Computed values

crystal; symmetry; case; experiment; theory; remark; result
NiZn2Ta2O8; C2/c, monoclinic; -; -; PBE+U; -; largest spin moment on one atom 1.800 μB
ZrTi6N7; C2/m, monoclinic; -; -; r2SCAN; -; density of states within about 0.4 eV of the Fermi level 0.404 states/eV per atom
TiTa2N3; I4/mmm; -; -; PET-MAD-S 1.6 (machine-learned potential); -; formation energy -1.36 eV per atom
platinum (Pt); Im-3m, cubic; -; Pt (Fm-3m): volume 15.08 Å³/atom (diffraction); AM05; -; volume 15.1 Å³ per atom
GeTiO4; P-6m2, hexagonal; -; -; PBE; -; formation energy -2.26 eV per atom
PdCu2Sn; P-6m2; -; -; PBEsol; -; volume 16.5 Å³ per atom
Mg4CdHgO6; P2/m, monoclinic; -; -; PET-OMat-S (machine-learned potential); -; lowest optical phonon at the zone centre (negative if imaginary) 56.70 cm⁻¹
AlNiCu; P3m1, trigonal; -; -; EAM (force field); doubtful: it relaxed to a cell whose proportions differ from the given one's by over 8%; lowest optical phonon at the zone centre (negative if imaginary) 83.71 cm⁻¹
calcite-type indium orthoborate; R-3c, rhombohedral; (0001) in-plane biaxial strain of -1.5%, no out-of-plane cell relaxation; -; PBE; -; calculated smallest direct gap 3.133 eV
La-123 (La-123); -; -; -; PBEsol; doubtful; density of states within about 0.4 eV of the Fermi level 0.363 states/eV per atom
indium monosulfide (InS); -; 2D sheet, in-plane uniaxial ε = -1.5%, ⊥ shortest lattice translation; -; PET-OMAD-S (machine-learned potential); without LO-TO splitting; highest zone-center phonon frequency 291 cm⁻¹
ilmenite LN; -; (10-10) plane strained biaxially by +1.2%; unstrained LiNbO3 (R-3): volume 11.26 Å³/atom (diffraction); PET-OMAD-S (machine-learned potential); -; volume 11.2 Å³ per atom